Calculated properties

1. Mg2SSe (No. 156), (11-20)-oriented surface, film thickness 10.3 Å: HSEsol theoretical minimum vertical band gap 3.824 eV
2. C14 CaMg2, neutral magnesium-on-calcium antisite defect (MgCa), Mg-rich environment, 36 atoms per supercell: SCAN (remark: doubtful: it includes the strain energy of another functional's geometry) energy of formation 0.24 eV
3. vanadium niobium sulfide (VNbS4), 2D slab: DFT-PBE a-axis lattice constant 3.324 Å, b lattice parameter 5.760 Å, average nearest-neighbour interatomic distance 2.407 Å, z_max − z_min of the atomic positions 3.034 Å, average bond length from V to its 6 closest atoms 2.396 Å
4. intermetallic Ni2AuSn (No. 63), (001)-oriented surface, film thickness 6.5 Å: DFT-PBEsol work function Φ 4.78 eV
5. PbBrI (P3m1), sheet, 1 layer: DFT (LDA) theoretical VBM–CBM gap 2.53 eV
6. Pt6CoNiGe4Si4 (Cm): DFT-PBEsol (remark: doubtful: it includes the strain energy of another functional's geometry) E_f -0.58 eV per atom
7. HfZr3CN3 (Amm2): DFT (r2SCAN) E_f -1.77 eV per atom
8. lead cadmium tin telluride (PbCdSnTe3) (No. 156), (11-20)-oriented surface, film thickness 4.4 Å: DFT (r2SCAN) average nearest-neighbour interatomic distance 2.909 Å, distance between the top and bottom atomic planes of the slab 2.631 Å, separation of the closest pair of atoms 2.854 Å
9. MoCrO5S (Pm): PBE+D3(BJ) Voigt–Reuss–Hill shear modulus 10.16 GPa, Young's modulus E in the Hill approximation 25.96 GPa, VRH Poisson's ratio 0.278
10. CsCl-type PdIn, (110)-oriented surface, film thickness 9.2 Å: DFT-PBEsol average nearest-neighbour interatomic distance 2.747 Å, distance between the top and bottom atomic planes of the slab 7.145 Å, separation of the closest pair of atoms 2.695 Å
11. intermetallic KZnBi (No. 129): HSE06+D3(BJ) theoretical VBM–CBM gap 0.00 eV
12. AlBP2 (P-4m2), Si substituting for P, 1 in 16: HSEsol (remark: doubtful) total magnetization of the cell 0.000 Bohr magnetons, maximum site-projected spin moment 0.000 Bohr magnetons
13. AcH2 (actinium dihydride) (No. 225), (111)-oriented surface, film thickness 10.1 Å: LDA+SOC γ_surf 0.72 J m⁻²
14. Rh2S3 (dirhodium trisulfide), (0001)-oriented film, approximately 8 Å thick, with Ir on the outermost Rh sites: WC ionisation energy 5.30 eV
15. L12 Au3Cu, (111)-oriented surface, film thickness 11.5 Å: PET-MAD-S 1.6 (machine-learned potential) γ_surf 0.97 J m⁻²
16. B4 zinc monoxide, (10-10)-oriented surface, film thickness 5.7 Å: MACE-MPA-0+D3(BJ) (machine-learned potential) γ_surf 1.12 J m⁻²
17. wurtzite aluminium antimonide, (10-10)-oriented surface, film thickness 11.3 Å: DFT (LDA) conduction band minimum below the vacuum level 4.04 eV [experimental value: AlSb (zincblende, F-43m): electron affinity 3.65 eV]
18. sodium lithium rhodium oxide (Na2LiRh3O6) (No. 12), neutral sodium-site vacancy (VNa), simulation box of 36 atoms: DFT (r2SCAN) mean radial displacement of the defect's first coordination shell (positive outward) 0.025 Å, maximum change in position of a host atom 0.442 Å
19. Rb2TeBr5Cl (No. 107): DFT (LDA) volume per atom 30.7 A^3/atom
20. thallium sodium fluoride (TlNaF2) (No. 166), (11-20)-oriented surface, film thickness 5.2 Å: PET-MAD-S 1.6 (machine-learned potential) γ_surf 0.42 J m⁻²
21. intermetallic MnAu2Al (No. 225), (110)-oriented surface, film thickness 9.0 Å: PW91 work function Φ 4.44 eV
22. layered Li2MnO3, neutral lithium-site vacancy (VLi) (site 1 of 3), simulation box of 36 atoms: WC theoretical largest eigenvalue gap in the neighborhood of the Fermi level 1.644 eV, theoretical gap between the highest occupied and lowest unoccupied levels 0.000 eV [experimental value: undoped Li2MnO3 (C2/m): band gap 2.17 eV (powder, diffuse reflectance)]
23. AlCl3 (aluminium trichloride) (No. 12), 2D slab, thickness of 3 layers: PET-OMat-S+D3(BJ) (machine-learned potential) cleavage energy 0.20 J m⁻²
24. scandium magnesium zinc sulfide (Sc4MgZnS8) (No. 216): DFT-PBEsol bulk modulus B0 79 GPa